Computed values

| Crystal | Space group | System | Functional | Remark | Result | experiment |
|---|---|---|---|---|---|---|
| trigonal Fe5Pt | P-3m1 | - | r²SCAN | - | ρ_calc 10.45 g/cm^3; formation energy ΔE_cp relative to the most competing phases -2 meV/atom; cohesive energy (E_coh) 4.99 eV/atom; N(E_F) 0.32 per eV per atom | - |
| tetragonal AlRuO3 | I4/mmm | - | r²SCAN | - | cell volume per atom 10.5 Å^3/atom | - |
| orthorhombic RePdP2 | Pnnm | - | r²SCAN+rVV10 | - | formation enthalpy -0.34 eV/atom | - |
| trigonal Li6Ca14P6SI14 | P-3 | - | HSE06 | - | calculated band-gap energy 2.72 eV | - |
| orthorhombic Nb4B | Pmmm | - | r²SCAN | - | ρ_calc 8.27 g/cm^3; formation energy ΔE_cp relative to the most competing phases 64 meV/atom; cohesive energy (E_coh) 6.68 eV/atom; N(E_F) 0.93 per eV per atom | - |
| monoclinic TlIn3S5 | C2/m | - | r²SCAN | - | energy liberated on incorporation of O2 3.98 eV per molecule; first-step O2 uptake by mass 18.0 % | - |
| cubic Fe5Rh8Si3 | Pm-3m | double counting: fixed, bands: r2scan, kelvin: 600 | r²SCAN+DMFT at 600 K with a fixed double counting, paramagnetic | - | DMFT gap in the paramagnetic phase 0.0 eV; maximum persistent local magnetic moment along one axis in the paramagnetic state (DMFT) 2.86 Bohr magnetons; largest instantaneous local magnetic moment along one axis from DMFT 3.01 Bohr magnetons | - |
| monoclinic ScTaO3S | C2/m | - | r²SCAN+rVV10 | - | ρ_calc 6.28 g/cm^3; formation energy ΔE_cp relative to the most competing phases 66 meV/atom; cohesive energy (E_coh) 7.00 eV/atom | - |
| trigonal ZrSn2O6 | P-31m | (10-11) slab | r²SCAN | - | E_vac − E_VBM 7.23 eV | - |
| monoclinic BaZnFeF7 | P21/c | - | r²SCAN+U | - | cell volume per atom 13.2 Å^3/atom | volume = 13.37 Å³/atom (293 K, diffraction) |
| TiCr3Al2 | P-3m1 | (11-20) surface | r²SCAN | - | surface energy 1.73 J/m2 | - |
| orthorhombic HgInBiTe | Cmmm | - | r²SCAN+rVV10 | - | cell volume per atom 38.7 Å^3/atom | - |
| Pa2CrSi2 | Cmcm | - | r²SCAN | - | largest site-resolved magnetic moment 2.94 Bohr magnetons; saturation magnetization 0.00 T; Fermi-level spin polarization magnitude 0.00 %; energy of the lowest non-ferromagnetic order relative to the ferromagnetic state -187 meV per magnetic atom | - |
| CaLuCo2C2 | P-4m2 | (101) surface | r²SCAN | - | surface energy 1.61 J/m2 | - |
| rhombohedral NbCr4C2N | R-3m | (01-18) slab | r²SCAN | - | surface energy 1.55 J/m2 | - |
| tetragonal Ti9Mo3Al4 | P4/mmm | - | r²SCAN | - | bulk modulus 140 GPa | - |
| cubic V3Te | Pm-3n | - | r²SCAN | - | calculated band-gap energy 0.00 eV | - |
| triclinic Cu3NiO4 | P-1 | - | r²SCAN+U | - | largest site-resolved magnetic moment 1.66 Bohr magnetons; saturation magnetization 0.05 T | - |
| V2Fe4ZnSi | P4/mmm | (112) surface | r²SCAN | - | surface energy 2.31 J/m2 | - |
| orthorhombic iron(III) phosphate | C2221 | reaction: cathode_Li | the RPA on a reaction (on r²SCAN's orbitals, with some energies from r²SCAN) | from its rivals | RPA average voltage vs. Li down to 1.5 V 2.82 V | - |
| tetragonal Ir2OsO6 | P42/mnm | plane: (0 0 1), along: 1 0 0 | r²SCAN | - | peak shear stress of the perfect crystal on (001) along the a axis 41.0 GPa; shear strain at maximum shear stress 35 % | - |
| AuIn2Sn | P-3m1 | - | GGA-PBEsol | - | bulk modulus 62 GPa | - |
| Co2In2Si3 | P4/nmm | - | r²SCAN | - | ρ_calc 6.39 g/cm^3; formation energy ΔE_cp relative to the most competing phases 82 meV/atom; cohesive energy (E_coh) 4.26 eV/atom; N(E_F) 0.30 per eV per atom | - |
| MnCu | P4/mmm | (110) surface | r²SCAN | - | surface energy 1.62 J/m2 | - |